Computed values

Formula	Symmetry	System	Method	Remark	Volume [Å³/atom]	measured
InGaAlP3	P3m1	-	DFT (LDA)	-	21.5	-
ordered HgTe0.5S0.5	P-4m2, #115	-	DFT (LDA)	-	28.8	-
antifluorite K2Te	-	-	DFT (LDA)	-	42.0	volume 45.15 Å³/atom (diffraction)
TiNbC2	I41/amd	-	DFT (r2SCAN)	-	10.7	-
β-AgI	P6_3mc, #186	at 1 GPa	PBEsol+D3	-	31.5	AgI (P63mc) at ambient pressure: volume 34.03 Å³/atom (diffraction)
PdTe2	P-3m1	-3% uniaxial strain along [11-20]	DFT (PBEsol)	-	23.7	unstrained PdTe2 (P-3m1): volume 23.90 Å³/atom (113 K, diffraction)
TiTaRu2	P-6m2	-	DFT (PBEsol)	-	15.0	-
AgCu2In	P-6m2	-	r2SCAN+D3(BJ)-ATM	-	17.5	-
ordered GeS0.5Te0.5	R3m, #160	under biaxial strain of +1% in the (0001) plane	rev-vdW-DF2	-	24.0	-
WAl5	P6_322, #182	-	DFT (PBEsol)	-	15.2	-
zinc-blende CdTe	F-43m	-	DFT (LDA)	-	33.6	volume 34.01 Å³/atom (diffraction)
B2 RuAl	Pm-3m	+0.8% uniaxial strain along [110]	DFT (r2SCAN)	-	13.3	unstrained RuAl (Pm-3m): volume 13.39 Å³/atom (diffraction)
Rb	Im-3m	-1.6% biaxial strain in the (001) plane	SevenNet-0 (machine-learned potential)	doubtful: the cell may not be fully relaxed	104.8	unstrained Rb (Im-3m): volume 88.70 Å³/atom (90 K, diffraction)
L12 ScAl3	Pm-3m	+2.4% biaxial strain in the (111) plane	PET-OMat-S (machine-learned potential)	-	17.9	-
T2-MgAl2C2	-	-	DFT (PBEsol)	-	11.4	volume 11.49 Å³/atom (298 K, diffraction)
α-Ti	-	-	AM05	-	16.9	volume 17.66 Å³/atom (diffraction)